DFT results

Mg2Ga2Al3 (C2/m)
functional: GGA-PBEsol
DOS within ~0.2 eV of E_F: 0.296 states/eV per atom
Hill shear modulus: 37.53 GPa
Hill Young's modulus E_H: 93.98 GPa
Poisson's ratio (Hill): 0.252
polycrystalline longitudinal sound velocity: 5.677 km/s
transverse sound velocity v_t of the polycrystalline aggregate: 3.268 km/s

hexagonal Ga3Pd2Ca (P6/mmm), gallium-site aluminum, 1/18 substitution
functional: GGA-PBEsol
DOS within ~0.4 eV of E_F: 0.434 states/eV per atom

tetragonal Zn2AgMg5 (I4/mcm)
functional: HSE06 hybrid DFT
formation energy per atom: -0.07 eV atom⁻¹

tetragonal Ni2ZrSi2 (100) surface (I4/mmm), 11.2 Å thin film
functional: r2SCAN meta-GGA
⟨d_NN⟩: 2.347 Å
distance between the top and bottom atomic planes of the slab: 9.753 Å
shortest interatomic distance d_min: 2.209 Å

orthorhombic Ca2CdSbBi (Cmc21)
functional: N12
calculated E_g: 0.00 eV

monoclinic V2Ti2C3 (010) surface (C2/m), 6.0 Å thin film
functional: r2SCAN meta-GGA
DOS within ~0.2 eV of E_F: 0.540 states/eV per atom
electron spin polarization in an energy window around E_F: 33.08 %
maximum spin magnetic moment on a single atom: 1.185 μB

orthorhombic Ga3ZnMo2Ta4 (Amm2)
functional: PET-OMAD-S (machine-learned potential)
Debye temperature (elastic): 374.0 K

monoclinic PtSeTe (010) surface (P21/m), 5.9 Å thin film
functional: HSE06 hybrid DFT
E_vac − E_F: 5.31 eV

cubic Sn2Zn (Fm-3m), zinc-site mercury, 1/8 substitution
functional: r2SCAN+SOC
substitution energy E_sub: 0.17 eV

trigonal Rb6Te5Se (P31m)
functional: r2SCAN meta-GGA
V/N: 46.7 Å^3/atom

tetragonal BiAlLa6 (P4/mmm), neutral bismuth vacancy, 32 atoms/cell
functional: r2SCAN meta-GGA
mean radial displacement of the defect's first coordination shell (positive outward): 0.054 Å
displacement d_max of the most displaced host atom: 0.091 Å

ScCl3 (R-3)
functional: DFT-LDA
V/N: 23.2 Å^3/atom
experiment: volume 26.11 Å³/atom (293 K, diffraction)

trigonal AlBaLiF6 (P312)
functional: PET-MAD-S 1.6 (machine-learned potential)
C44: 35.22 GPa
Poisson's ratio (Hill): 0.318
polycrystalline longitudinal sound velocity: 4.845 km/s
transverse sound velocity v_t of the polycrystalline aggregate: 2.503 km/s
Debye temperature (elastic): 346.1 K

Rb2TaCl6 (Fm-3m), (111) surface, 5.7 Å film
functional: GGA-PBEsol
E_vac − E_F: 3.36 eV

monoclinic ZrTiO4 (zirconium titanate) (P2/c)
functional: r2SCAN meta-GGA
CBM effective mass: 2.05 m₀

AlGaN2 (P3m1)
functional: r2SCAN meta-GGA
lattice constant a: 3.146 Å
length of lattice vector c: 10.19 Å
density: 4.744 g cm⁻³
⟨d_NN⟩: 1.909 Å
shortest interatomic distance d_min: 1.893 Å

monoclinic CaKBrI2 (100) surface (P21/m), 17.5 Å thin film
functional: BLYP
remark: doubtful: it includes the strain energy of another functional's geometry
E_surf: 0.05 J/m2

tetragonal ZnLaCa (110) surface (I4mm), 10.2 Å thin film
functional: HSE06 hybrid DFT
remark: doubtful: it includes the strain energy of another functional's geometry
E_surf: 0.67 J/m2

orthorhombic CuAlW5Ti (Pmm2)
functional: HSE06 hybrid DFT
calculated E_g: 0.00 eV

trigonal TiHfAsP (P-3m1)
functional: HSE06 hybrid DFT
calculated E_g: 0.00 eV

chalcopyrite zinc tin arsenide (I-42d), tin-site zirconium, 1/8 substitution
functional: r2SCAN meta-GGA
substitution energy E_sub: -0.73 eV

PtS2 (R-3m), sheet, 3 layers
functional: SCAN
E_vac − E_CBM: 4.66 eV

Ba2Ag4BiAs3 (P-4m2)
functional: MS-PBEl
remark: doubtful
DOS within ~0.4 eV of E_F: 0.281 states/eV per atom

tetragonal WCdBa2O6 (I4/m), barium-site calcium, 1/6 substitution
functional: DFT-LDA
calculated max. energy gap near E_F: 3.147 eV
calculated highest occupied to lowest unoccupied eigenvalue gap: 3.147 eV

orthorhombic Ga3InAsSb3 (Pmm2)
functional: HSEsol
calculated max. energy gap near E_F: 0.277 eV
calculated highest occupied to lowest unoccupied eigenvalue gap: 0.277 eV

tetragonal Al4PtGe (101) surface (P4/mmm), 6.9 Å thin film
functional: r2SCAN+SOC
calculated E_g: 0.00 eV

tetragonal Pd2PtHf (P4/mmm), neutral hafnium vacancy, 32 atoms/cell
functional: r2SCAN meta-GGA
DOS within ~0.4 eV of E_F: 0.467 states/eV per atom

tetragonal Sn3RuY (100) surface (I4mm), 7.0 Å thin film
functional: HSE06 hybrid DFT
remark: doubtful: it includes the strain energy of another functional's geometry
E_surf: 0.94 J/m2

orthorhombic AlGa2Mn3 (100) surface (Cmmm), 7.6 Å thin film
functional: r2SCAN meta-GGA
⟨d_NN⟩: 2.651 Å
distance between the top and bottom atomic planes of the slab: 6.010 Å
shortest interatomic distance d_min: 2.636 Å

rhombohedral TcCl3 (technetium trichloride) (R-3m), technetium-site ruthenium, 1/6 substitution
functional: rVV10
calculated max. energy gap near E_F: 0.325 eV
calculated highest occupied to lowest unoccupied eigenvalue gap: 0.325 eV

rhombohedral AgNa4Cl5 (11-20) surface (R-3m), 5.9 Å thin film
functional: HSE06 hybrid DFT
remark: doubtful: it includes the strain energy of another functional's geometry
E_surf: 0.32 J/m2

orthorhombic CuMoO4 (copper molybdate) (Cmcm)
functional: r2SCAN meta-GGA
lattice constant a: 5.631 Å
length of lattice vector b: 9.242 Å
length of lattice vector c: 5.885 Å
density: 4.847 g cm⁻³
⟨d_NN⟩: 1.803 Å
shortest interatomic distance d_min: 1.711 Å